DFT results

Task: estimate the r2SCAN result for ordered Ba₀.₅Ca₀.₅RhGe (P4mm, No. 99).
Answer: DOS near EF (about ±0.4 eV) 0.483 states/eV per atom

Q: What does optB88-vdW give for the (001) surface of CaNi4Sn6 (I-42m) (14.0 Å film)?
A: The DOS near EF (about ±0.2 eV) is 0.486 states/eV per atom.

Q: What does SevenNet-0 (machine-learned potential) give for AsSU (P4/nmm, No. 129)?
A: The mean atomic volume is 20.1 Å³/atom.
Experimentally, it has a volume of 20.41 Å³/atom (diffraction).

Task: estimate the r²SCAN+D3(BJ) result for an isolated sheet of NbReS₄ (P-1, No. 2) (1L).
Answer: calculated direct gap Eg,dir 0.338 eV
In experiments on NbReS4 (alloy, P-6m2), the optical gap is 1.03 eV (1 layer, FTIR absorption onset).

Task: estimate the PET-OMAD-S (machine-learned potential) result for LaAuAl6 (P4/mmm).
Answer: Voigt–Reuss–Hill shear modulus 28.73 GPa, E_Hill 76.68 GPa, elastic stiffness coefficient c11 109.6 GPa, elastic stiffness coefficient c12 49.81 GPa, elastic stiffness coefficient c13 66.81 GPa and elastic stiffness coefficient c33 112.2 GPa

Q: What does r²SCAN+rVV10 give for the (11-20) surface of KZn4P3 (R-3m) (6.0 Å film)?
A: The surface energy per unit area is 0.74 J/m².

Task: estimate the r2SCAN result for a (110)-oriented Al₅Cu₂ surface (I4/mmm, No. 139) (9.9 Å thick film).
Answer: surface energy per unit area 1.21 J/m²

Task: estimate the PBEsol result for a (001)-oriented GeN₂Sr surface (P2₁/c, No. 14) (7.9 Å thick film).
Answer: surface energy per unit area 1.23 J/m²

Q: What does PBEsol give for a (100)-oriented ordered In₀.₈Ga₀.₂As surface (I-4, No. 82) (19.0 Å thick film)?
A: The electron affinity (EA) is 4.03 eV.

Task: estimate the HSE06 result for a neutral Cu-on-Sr antisite (site 2 of 2) in Sr2CuO2ClI (I4mm) (35-atom cell, from the pure elements) (remark: doubtful: it includes the strain energy of another functional's geometry).
Answer: defect formation enthalpy ΔHf 6.86 eV

Task: estimate the HSE06 result for Hf₃OZn (Cmcm, No. 63).
Answer: DOS near EF (about ±0.4 eV) 0.407 states/eV per atom

Task: estimate the r2SCAN result for a vanadium dopant on a Fe site in FeLa₂LiO₆ (R-3, No. 148) (substitution level 1/4) (remark: not the ground state; doubtful).
Answer: ΔE_sub -4.15 eV

Q: What does r2SCAN give for Si substituting for Al (site 1 of 2) in Ga4Al2N3P3 (P2) (1 in 8)?
A: The ΔE_sub is 1.06 eV.

Task: estimate the r2SCAN result for F substituting for S in NbS (P-3m1) (1 in 18).
Answer: unit-cell parameter a 3.286 angstrom, c-axis lattice parameter 6.685 angstrom and change in cell volume per atom 0.108 %

Task: estimate the HSE12s result for an isolated sheet of Mo₃ReS₁₀Ta (Cm, No. 8) (1L).
Answer: calculated direct gap Eg,dir 1.248 eV

Q: What does LDA give for a (101) film of Nb5Al3 (about 11 Å thick, with Zr for the outermost Nb)?
A: The DOS near EF (about ±0.2 eV) is 0.899 states/eV per atom.

Task: estimate the PBEsol result for AuPO4 (C2/c).
Answer: conduction-band effective mass 5.88 m₀

Task: estimate the PET-OMat-S (machine-learned potential) result for a neutral vacant Co site (Va_Co) (site 2 of 5) in Co₁₀HfLa (Pmmm, No. 47) (24-site supercell, all Δμ = 0 relative to the elemental phases).
Answer: defect formation enthalpy ΔHf 1.22 eV

Task: estimate the r2SCAN result for a neutral Nb vacancy (site 1 of 3) in Nb3Mo3Al2C4 (P3m1) (48-atom cell) (remark: doubtful: the cells may differ in a second way, such as a distortion that only some of them made, so their differences needn't come from the stated change).
Answer: DOS near EF (about ±0.4 eV) 0.447 states/eV per atom

Q: What does r2SCAN give for a neutral interstitial H atom (Hᵢ) in In₂Ti₅ (C2/m, No. 12) (28-site supercell, μ_Ti at the Ti-rich limit)?
A: The defect formation enthalpy ΔHf is -0.84 eV.

Q: What does PBEsol give for neutral Al on the vanadium site (Al_V) in AlNV₂ (P6₃/mmc, No. 194) (32-site supercell, all Δμ = 0 relative to the elemental phases)?
A: The defect formation enthalpy ΔHf is 1.29 eV.

Task: estimate the HSE06 result for a (11-20)-oriented Eu₂IP surface (R-3m, No. 166) (8.5 Å thick film).
Answer: ionization energy 3.44 eV

Q: What does LDA give for Ag₂Cu₇ (R-3, No. 148)?
A: The DOS near EF (about ±0.2 eV) is 0.293 states/eV per atom.

Q: What does PET-MAD-S 1.6 (machine-learned potential) give for a (100)-oriented AlAsGaN surface (Pmn2₁, No. 31) (8.7 Å thick film)?
A: The surface energy per unit area is 0.68 J/m².

Q: What does r2SCAN give for Au₂CoCuSn₄ (P2/m, No. 10)?
A: The DOS near EF (about ±0.4 eV) is 0.454 states/eV per atom.

Q: What does HSE06 give for a (11-20)-oriented AlCrF₆ surface (R-3, No. 148) (7.4 Å thick film)?
A: The average nearest-neighbor distance ⟨dNN⟩ is 1.768 angstrom, the film thickness (nucleus to nucleus) is 7.954 angstrom and the shortest interatomic distance is 1.645 angstrom.

Task: estimate the rSCAN result for a neutral vacant Si site (Va_Si) (next to 2 Si and 2 Sn) in ordered Sn₀.₂₅Si₀.₇₅ (P-4m2, No. 115) (32-site supercell, μ_Si at the Si-rich limit) (remark: doubtful: it includes the strain energy of another functional's geometry).
Answer: defect formation enthalpy ΔHf 1.99 eV

Q: What does r²SCAN+rVV10 give for a (001)-oriented Ni₈Sb surface (I4/mmm, No. 139) (3.6 Å thick film) (remark: doubtful: it includes the strain energy of another functional's geometry)?
A: The surface energy per unit area is 2.27 J/m².

Task: estimate the PBEsol result for a (110)-oriented AsBSi₂ surface (I-42d, No. 122) (9.0 Å thick film).
Answer: electron work function 4.59 eV

Task: estimate the PBEsol result for Re₃Ru (Imm2, No. 44).
Answer: DOS near EF (about ±0.2 eV) 0.707 states/eV per atom and mean Fermi velocity ⟨vF⟩ 5.029 10⁵ m/s

Q: What does PBEsol give for HfMg₃Mn₂N₆ (C2/m, No. 12) (remark: not the ground state)?
A: The net magnetic moment μ is 0.50 Bohr magnetons per atom.

Q: What does PBEsol give for a (101)-oriented film of Sb₃Ti₅ (approximately 7 Å thick, with Hf on the outermost Ti sites)?
A: The DOS near EF (about ±0.2 eV) is 1.052 states/eV per atom.